Simulation summary

ScCuS2 [R-3m] by LDA -> volume 20.5 Å³ per atom [measured: ScCuS2 (P3m1): volume = 18.40 Å³/atom (diffraction)]
Ga2Al3P5 [R3m] by PET-OMat-S (machine-learned potential) -> volume 20.9 Å³ per atom
TiNbPd$_8$ [P4/m, No. 83], at a pressure of 4 GPa by r2SCAN -> volume 14.8 Å³ per atom
GaIn$_5$As$_3$Sb$_3$ [Pmm2, No. 25], uniaxial strain ∥ [100]: +3.6% by PBEsol -> volume 30.8 Å³ per atom
Hf$_2$WAl$_2$Ga [C2/m, No. 12] by PBEsol -> volume 17.0 Å³ per atom
Ni3AuSn2 [P63/mmc] by MACE-MPA-0 (machine-learned potential) -> volume 17.0 Å³ per atom
Zr$_3$Rh$_2$Ga$_4$ [P$\bar{6}$, No. 174] by r2SCAN -> volume 17.2 Å³ per atom
CoAu$_3$Al$_4$ [P$\bar{3}$m1, No. 164] by HSE12s+SOC -> volume 16.9 Å³ per atom